Calculated properties

crystal; space group; system; theory; volume per atom [Å3/atom]; expt.
Hf2V2CN3; Cmmm; -; r2SCAN meta-GGA; 10.5; -
AgCuAl2Se4; I-4; at 4 GPa; HSE06 hybrid DFT; 22.0; -
SnSi5; P3m1; -; optB88-vdW; 22.8; -
Zr4Ti2AgIn; Pm; -; SevenNet-l3i5 (machine-learned potential); 20.8; -
PbSn5S6; C2/m; -; r2SCAN meta-GGA; 24.8; -
Ti2ZrS4Se2; P3m1; -1% (0001) biaxial strain; rVV10; 21.4; -
Li2CN2; R-3m; -; r2SCAN meta-GGA; 10.5; Li2CN2 (I4/mmm): volume 11.78 Å³/atom (diffraction)
RaTe3; P-42_1m; -; PBEsol+SOC; 34.5; -